{"formula": "NbS2H", "sg": "R3m", "xc": "r²SCAN+D3(BJ)", "lattice constant a [Å]": 3.324, "lattice constant c [Å]": 18.78, "density [g/cm³]": 4.383, "mean distance to the nearest neighbour [Å]": 2.218}
{"formula": "NaBiTi2O6", "sg": "#146", "case": "(0001) in-plane biaxial strain of +1.2%", "experiment": "unstrained Na0.5Bi0.5TiO3 (alloy, rhombohedral perovskite, R3c): density 6.01 g/cm³ (ceramic, X-ray density, powder XRD Rietveld)", "xc": "r2SCAN", "lattice constant a [Å]": 5.530, "lattice constant c [Å]": 13.53, "density [g/cm³]": 5.888, "mean distance to the nearest neighbour [Å]": 1.981, "shortest distance from Bi to its first shell of neighbours [Å]": 2.301, "longest distance from Bi to its first shell of neighbours [Å]": 2.478}
{"formula": "RbPrSe2", "sg": "#166", "case": "(10-10) in-plane biaxial strain of +0.8%", "experiment": "unstrained RbPrSe2 (R-3m): a = 4.352, c = 23.655 Å (153 K, diffraction)", "xc": "PBEsol", "lattice constant a [Å]": 4.307, "lattice constant c [Å]": 23.75, "density [g/cm³]": 4.992, "mean distance to the nearest neighbour [Å]": 3.069, "shortest distance from Rb to its first shell of neighbours [Å]": 3.448, "longest distance from Rb to its first shell of neighbours [Å]": 3.452}
{"formula": "Mg2ScNi9", "sg": "#166", "case": "(0001) in-plane biaxial strain of +2%", "xc": "r2SCAN", "lattice constant a [Å]": 4.829, "lattice constant c [Å]": 23.08, "density [g/cm³]": 6.646, "mean distance to the nearest neighbour [Å]": 2.478, "shortest distance from Sc to its first shell of neighbours [Å]": 2.788, "longest distance from Sc to its first shell of neighbours [Å]": 3.296}
{"formula": "scheelite-type ScVO4", "sg": "#88", "case": "(001) in-plane biaxial strain of +1%", "experiment": "unstrained ScVO4 (I41/amd): density 3600 kg/m³", "xc": "HSE06", "lattice constant a [Å]": 4.897, "lattice constant c [Å]": 10.55, "density [g/cm³]": 4.197, "mean distance to the nearest neighbour [Å]": 1.805, "shortest distance from V to its first shell of neighbours [Å]": 1.720, "longest distance from V to its first shell of neighbours [Å]": 1.720}
{"formula": "Cu4CdHgSn2Te8", "sg": "Amm2", "case": "at 4 GPa", "xc": "r2SCAN", "lattice constant a [Å]": 8.651, "lattice constant b [Å]": 8.643, "lattice constant c [Å]": 12.09, "density [g/cm³]": 6.708, "mean distance to the nearest neighbour [Å]": 2.582, "shortest distance from Cu to its first shell of neighbours [Å]": 2.519}
{"formula": "C8H4As2", "sg": "#14", "xc": "rVV10", "lattice constant a [Å]": 4.611, "lattice constant b [Å]": 9.676, "lattice constant c [Å]": 10.23, "density [g/cm³]": 2.011, "mean distance to the nearest neighbour [Å]": 1.263, "β of the conventional cell [°]": 115.3}
{"formula": "InSeCl7", "sg": "P1", "case": "at 4 GPa", "xc": "HSE06+D3", "lattice constant a [Å]": 6.091, "lattice constant b [Å]": 7.897, "lattice constant c [Å]": 9.374, "density [g/cm³]": 3.368, "mean distance to the nearest neighbour [Å]": 2.249, "shortest distance from In to its first shell of neighbours [Å]": 2.293}
{"formula": "La2CoNiCu2Si4", "sg": "#99", "case": "(110) in-plane biaxial strain of -1.5%", "xc": "r2SCAN", "lattice constant a [Å]": 4.119, "lattice constant c [Å]": 9.561, "density [g/cm³]": 6.501, "mean distance to the nearest neighbour [Å]": 2.501, "shortest distance from Cu to its first shell of neighbours [Å]": 2.436, "longest distance from Cu to its first shell of neighbours [Å]": 2.463}
{"formula": "Mg3Ag2P2S", "sg": "P4/mmm", "case": "at 8 GPa", "xc": "r2SCAN", "lattice constant a [Å]": 3.773, "lattice constant c [Å]": 9.282, "density [g/cm³]": 4.809, "mean distance to the nearest neighbour [Å]": 2.562, "shortest distance from Ag to its first shell of neighbours [Å]": 2.668, "longest distance from Ag to its first shell of neighbours [Å]": 2.939}
{"formula": "Sc3Ag3VSe8", "sg": "#166", "xc": "PBEsol", "lattice constant a [Å]": 7.537, "lattice constant c [Å]": 19.88, "density [g/cm³]": 5.814, "mean distance to the nearest neighbour [Å]": 2.641}
{"formula": "Y2C3N6", "sg": "#12", "case": "-1% uniaxial strain parallel to [010]", "xc": "HSE06", "lattice constant a [Å]": 14.33, "lattice constant b [Å]": 3.748, "lattice constant c [Å]": 5.211, "density [g/cm³]": 3.554, "mean distance to the nearest neighbour [Å]": 1.421, "shortest distance from Y to its first shell of neighbours [Å]": 2.337}
{"formula": "C10H8Br2Cl2N2Pt", "sg": "P-1", "xc": "r²SCAN+D3(BJ)", "lattice constant a [Å]": 3.939, "lattice constant b [Å]": 8.304, "lattice constant c [Å]": 10.13, "density [g/cm³]": 3.012, "mean distance to the nearest neighbour [Å]": 1.327}
{"formula": "ZrNi2Sb", "sg": "#225", "xc": "PBEsol", "lattice constant a [Å]": 6.237, "density [g/cm³]": 9.045, "mean distance to the nearest neighbour [Å]": 2.701}
{"formula": "Ta3W2Mo4", "sg": "#164", "xc": "r2SCAN", "lattice constant a [Å]": 4.521, "lattice constant c [Å]": 8.313, "density [g/cm³]": 14.61, "mean distance to the nearest neighbour [Å]": 2.737}
{"formula": "Mo2SSe2Te", "sg": "#156", "case": "(0001) in-plane biaxial strain of +2%", "xc": "r²SCAN+rVV10", "lattice constant a [Å]": 3.395, "lattice constant c [Å]": 13.05, "density [g/cm³]": 6.492, "mean distance to the nearest neighbour [Å]": 2.542, "shortest distance from Se to its first shell of neighbours [Å]": 2.539, "longest distance from Se to its first shell of neighbours [Å]": 2.561}
{"formula": "Ag8Cu", "sg": "C2/m", "case": "+3% biaxial strain in the (100) plane", "xc": "r2SCAN", "lattice constant a [Å]": 9.603, "lattice constant b [Å]": 2.949, "lattice constant c [Å]": 12.21, "density [g/cm³]": 9.909, "mean distance to the nearest neighbour [Å]": 2.782, "shortest distance from Cu to its first shell of neighbours [Å]": 2.672}
{"formula": "Zr3HfSe2Te6", "sg": "#10", "case": "(010) in-plane biaxial strain of +2.4%", "xc": "r²SCAN+rVV10", "lattice constant a [Å]": 9.720, "lattice constant b [Å]": 3.914, "lattice constant c [Å]": 9.847, "density [g/cm³]": 6.098, "mean distance to the nearest neighbour [Å]": 2.812, "shortest distance from Te to its first shell of neighbours [Å]": 2.890}
{"formula": "C20H20F6O4PS12", "sg": "#2", "case": "pressurized to 1 GPa", "experiment": "C20H20F6O4PS12 (P-1): a = 5.781, b = 9.22, c = 15.784 Å (single crystal, 293 K, single-crystal X-ray diffraction, on the paper's own axes)", "xc": "r²SCAN+D3(BJ)", "lattice constant a [Å]": 5.491, "lattice constant b [Å]": 8.635, "density [g/cm³]": 2.045, "mean distance to the nearest neighbour [Å]": 1.324, "shortest distance from O to its first shell of neighbours [Å]": 1.391, "longest distance from O to its first shell of neighbours [Å]": 1.439}
{"formula": "Hf5TaVC3", "sg": "#156", "case": "pressurized to 3 GPa", "xc": "r2SCAN", "lattice constant a [Å]": 3.189, "lattice constant c [Å]": 17.86, "density [g/cm³]": 12.25, "mean distance to the nearest neighbour [Å]": 2.324, "shortest distance from C to its first shell of neighbours [Å]": 2.157, "longest distance from C to its first shell of neighbours [Å]": 2.312}
{"formula": "Sr2HfSnO6", "sg": "#225", "case": "pressurized to 10 GPa", "xc": "r2SCAN", "lattice constant a [Å]": 8.031, "density [g/cm³]": 7.289, "mean distance to the nearest neighbour [Å]": 2.171, "mean distance from the Sn site to its 6 nearest neighbours [Å]": 2.003}
{"formula": "SrWO4", "sg": "#13", "case": "+1.5% uniaxial strain parallel to [001]", "experiment": "unstrained SrWO4 (scheelite, I41/a): density 6.35 g/cm³ (calculated from X-ray cell)", "xc": "PBEsol", "lattice constant a [Å]": 5.379, "lattice constant b [Å]": 5.751, "lattice constant c [Å]": 5.412, "density [g/cm³]": 6.687, "mean distance to the nearest neighbour [Å]": 1.948, "shortest distance from O to its first shell of neighbours [Å]": 1.790}
{"formula": "La6SbBi5", "sg": "#12", "case": "+1.5% uniaxial strain parallel to [100]", "xc": "r2SCAN", "lattice constant a [Å]": 8.254, "lattice constant b [Å]": 14.04, "lattice constant c [Å]": 8.091, "density [g/cm³]": 7.514, "mean distance to the nearest neighbour [Å]": 3.312, "shortest distance from Sb to its first shell of neighbours [Å]": 3.299}
{"formula": "TiFeNiAl", "sg": "#216", "xc": "PBEsol", "lattice constant a [Å]": 5.783, "density [g/cm³]": 6.506, "mean distance to the nearest neighbour [Å]": 2.504}
{"formula": "Mn3Pt", "sg": "#223", "case": "uud state", "xc": "PBEsol", "lattice constant a [Å]": 4.621, "density [g/cm³]": 12.12, "mean distance to the nearest neighbour [Å]": 2.368}
{"formula": "matlockite-type BiOBr", "case": "(001) in-plane biaxial strain of -3%", "experiment": "unstrained BiOBr (E0_1 type, P4/nmm): a = 3.93, c = 8.13 Å; unstrained BiOBr (tetragonal, E0_1 type, P4/nmm): density 8.082 g/cm³", "xc": "HSE06+D3", "lattice constant a [Å]": 3.780, "lattice constant c [Å]": 8.832, "density [g/cm³]": 8.024, "mean distance to the nearest neighbour [Å]": 2.570, "shortest distance from O to its first shell of neighbours [Å]": 2.287, "longest distance from O to its first shell of neighbours [Å]": 2.287}
{"formula": "V2Co4PtGeSi4", "sg": "#107", "case": "pressurized to 5 GPa", "xc": "r2SCAN", "lattice constant a [Å]": 3.776, "lattice constant c [Å]": 19.31, "density [g/cm³]": 8.659, "mean distance to the nearest neighbour [Å]": 2.398, "shortest distance from Pt to its first shell of neighbours [Å]": 2.656, "longest distance from Pt to its first shell of neighbours [Å]": 2.713}
{"formula": "Fr2PdF5", "sg": "P4/mmm", "xc": "r2SCAN", "lattice constant a [Å]": 6.543, "lattice constant c [Å]": 4.327, "density [g/cm³]": 5.804, "mean distance to the nearest neighbour [Å]": 2.296}
{"formula": "FeTi2Si2", "sg": "#12", "case": "(001) in-plane biaxial strain of -1%", "xc": "r2SCAN", "lattice constant a [Å]": 9.229, "lattice constant b [Å]": 3.732, "lattice constant c [Å]": 8.939, "density [g/cm³]": 5.054, "mean distance to the nearest neighbour [Å]": 2.357, "shortest distance from Fe to its first shell of neighbours [Å]": 2.177}
{"formula": "Hg3ZnS4", "sg": "Amm2", "xc": "PBEsol", "lattice constant a [Å]": 4.051, "lattice constant b [Å]": 8.143, "lattice constant c [Å]": 11.55, "density [g/cm³]": 6.930, "mean distance to the nearest neighbour [Å]": 2.439}
{"formula": "Ta12RhAuSb2", "sg": "#25", "xc": "r2SCAN", "lattice constant a [Å]": 5.226, "lattice constant b [Å]": 5.228, "lattice constant c [Å]": 10.45, "density [g/cm³]": 15.79, "mean distance to the nearest neighbour [Å]": 2.663, "shortest distance from Ta to its first shell of neighbours [Å]": 2.500}
{"formula": "Al4InGaP4As2", "sg": "#8", "xc": "r2SCAN", "lattice constant a [Å]": 20.60, "lattice constant b [Å]": 3.963, "lattice constant c [Å]": 6.868, "density [g/cm³]": 3.556, "mean distance to the nearest neighbour [Å]": 2.390, "β of the conventional cell [°]": 109.4}